Calculations on Cl substituting for S in LaYPS (R3m) (1 in 7) with PBEsol yield a DOS near E_F (about ±0.4 eV) of 0.363 states/eV per atom. Calculations on Ir7NiGe4 (C2/m) with PBEsol yield a DOS near E_F (about ±0.4 eV) of 0.597 states/eV per atom. Calculations on Sc3As2Te (P6_3/mmc, hexagonal) with LDA yield a DOS near E_F (about ±0.4 eV) of 0.309 states/eV per atom. Calculations on ZrRuRhGa (F-43m, cubic) with PBEsol yield a DOS near E_F (about ±0.4 eV) of 0.164 states/eV per atom. With mBEEF, we obtain for the neutral Si(Pt) defect in Ca2PtSi (R3m, rhombohedral) (supercell size: 28 atoms) a DOS near E_F (about ±0.4 eV) of 0.593 states/eV per atom. With r²SCAN+SOC, we obtain for In7Al (Fm-3m, cubic) (remark: doubtful) a DOS near E_F (about ±0.4 eV) of 0.541 states/eV per atom. With r²SCAN+SOC, we obtain for the neutral V(Sb) defect in Pd6InSb (P4/mmm, tetragonal) (supercell size: 32 atoms) a DOS near E_F (about ±0.4 eV) of 0.668 states/eV per atom. Calculations on the N(C) defect (next to 4 Si) in HfWSi2C4 (P3m1, trigonal) (1 out of 16) with v2-sregTM yield a DOS near E_F (about ±0.4 eV) of 0.371 states/eV per atom. Calculations on the neutral O(i) defect in Mo6PtAl (P-4m2, tetragonal) (supercell size: 32 atoms) with PBEsol yield a DOS near E_F (about ±0.4 eV) of 0.650 states/eV per atom. With PBEsol, we obtain for the neutral Al(i) defect in In2Al (Fddd, orthorhombic) (supercell size: 36 atoms) a DOS near E_F (about ±0.4 eV) of 0.431 states/eV per atom. Calculations on the Zn(Ga) defect in MgIn9Ga2 (P4/mmm, tetragonal) (1 out of 4) with r2SCAN yield a DOS near E_F (about ±0.4 eV) of 0.392 states/eV per atom. Calculations on Zr3MoRu2Si3 (Cm, monoclinic) with MVS yield a DOS near E_F (about ±0.4 eV) of 0.357 states/eV per atom. Calculations on the Co(Ge) defect in A15 Cr3Ge (1 out of 8) with HISS yield a DOS near E_F (about ±0.4 eV) of 0.535 states/eV per atom. Calculations on Cu7Al6 (R-3m, rhombohedral) with r2SCAN yield a DOS near E_F (about ±0.4 eV) of 0.272 states/eV per atom. Calculations on the Zn(Co) defect in TaIrCo4 (F-43m, cubic) (1 out of 16) with PBEsol yield a DOS near E_F (about ±0.4 eV) of 1.289 states/eV per atom, a degree of spin polarisation around E_F of -44.34 %, a net magnetic moment of the simulation cell (spin only) of 18.48 μ_B and a maximum local spin moment of 1.299 μ_B. Calculations on a neutral Al vacancy (site 3 of 3) in SrGa2Al6 (P4/mmm) (36-atom cell) with PBEsol (remark: doubtful) yield a DOS near E_F (about ±0.4 eV) of 0.403 states/eV per atom. Calculations on CuRhAl3 (P3m1) with LDA yield a DOS near E_F (about ±0.4 eV) of 0.250 states/eV per atom. With r²SCAN+rVV10, we obtain for the neutral V(W) defect (next to 4 Se and 2 Te) in Ta2W2Se7Te (Pm, monoclinic) (supercell size: 24 atoms) a DOS near E_F (about ±0.4 eV) of 0.353 states/eV per atom. Calculations on a neutral B interstitial in Ba2La4Sb3O2 (I4/mmm) (33-atom cell) with TM yield a DOS near E_F (about ±0.4 eV) of 0.463 states/eV per atom. With r²SCAN+SOC, we obtain for Ge substituting for C (next to 1 Mo and 3 Si) in WMoSi3C5 (R3m) (1 in 20) (remark: doubtful: the average over energy may be far from the value at the Fermi level itself, and can even change the other way) a DOS near E_F (about ±0.4 eV) of 0.362 states/eV per atom. Calculations on the neutral V(Ni) defect (site 4 of 4) in MgZr3Ni8 (Cm, monoclinic) (supercell size: 36 atoms) with HSE06 yield a DOS near E_F (about ±0.4 eV) of 0.533 states/eV per atom. With r2SCAN, we obtain for the H(O) defect in vanadium(IV) oxide(R) (1 out of 16) a DOS near E_F (about ±0.4 eV) of 0.405 states/eV per atom, a degree of spin polarisation around E_F of 99.83 %, a net magnetic moment of the simulation cell (spin only) of 9 μ_B and a maximum local spin moment of 1.147 μ_B. Measurements on NaFeF3 (Pnma) find an ordered moment of 4.246 μB (for Fe, 2 K, neutron powder diffraction). Calculations on perovskite sodium iron trifluoride with PBEsol yield a DOS near E_F (about ±0.4 eV) of 0.634 states/eV per atom, a degree of spin polarisation around E_F of -99.99 % and a maximum local spin moment of 3.510 μ_B. With HSE06, we obtain for the Y(Sr) defect in SrGaSi (I4_1md, tetragonal) (1 out of 10) a DOS near E_F (about ±0.4 eV) of 0.289 states/eV per atom.